Calculated properties

CoSi2O5 (Cccm) by r²SCAN+U => volume 14.6 Å³ per atom
BaMg2P2 (P-3m1) by rev-vdW-DF2 => density 3.31 g/cm³, energy above competing phases -115 meV/atom
CdTa2O6 (P21/c) by DFT (PBE) => magnetic moment 0.00 μB per atom
Cs2CuCl4 (Pnma) by DFT (r2SCAN) (remark: the magnetic order is undecided) => largest atomic moment 0.58 μB, magnetisation 0.00 T, lead of parallel spins over the best other order -1 meV per magnetic atom; vs measured: Cs2CuCl4 (tetragonal layered, I4/mmm): saturation moment per atom = 0.1557 μB (in the basal plane, 2 K, SQUID magnetization)
CdScRe3N6 (R3) by DFT (PBE) => magnetic moment 0.00 μB per atom
Zn(OH)2 (Cm) by r²SCAN+rVV10 => volume 8.8 Å³ per atom; vs measured: Zn(OH)2 (P212121): volume = 10.69 Å³/atom (diffraction)
lanthanum tin telluride (La2SnTe3) (P2_1/m) by hybrid DFT (HSE06) => calculated band gap 0.18 eV
sodium chromium nitride (Na2CrN2) (I2_12_12_1) by r²SCAN+rVV10 => formation energy -0.39 eV per atom
CoSi3P3 (Cm) by DFT (PBE) => density 3.57 g/cm³, energy above competing phases 13 meV/atom, cohesive energy 4.49 eV/atom
Ti3CO2 (Immm) by DFT (PBE) => volume 10.1 Å³ per atom
tantalum tungsten carbide (TaW3C) (P4/mmm) by DFT (r2SCAN) => magnetic moment 0.00 μB per atom
Ga7Te8I5 (Pm) by DFT (r2SCAN) => volume 51.8 Å³ per atom